Simulation summary

1T-TiSe$_2$, external pressure of 1.5 GPa
functional: PBE+D3(BJ)
cell volume per atom: 19.9 A^3/atom
experiment: TiSe2 (P-3m1) at ambient pressure: volume 21.60 Å³/atom (diffraction)

Mo1 S2 Se2 W1 (space group P-6m2), +1.5% isotropic strain within the (0001) plane
functional: GFN1-xTB (tight binding)
remark: doubtful: it relaxed to a cell whose proportions differ from the given one's by over 8%
E$_{strained}$ − E$_{unstrained}$: 4.819 meV per atom
mean in-plane normal stress in the tension-positive convention: 2.762 GPa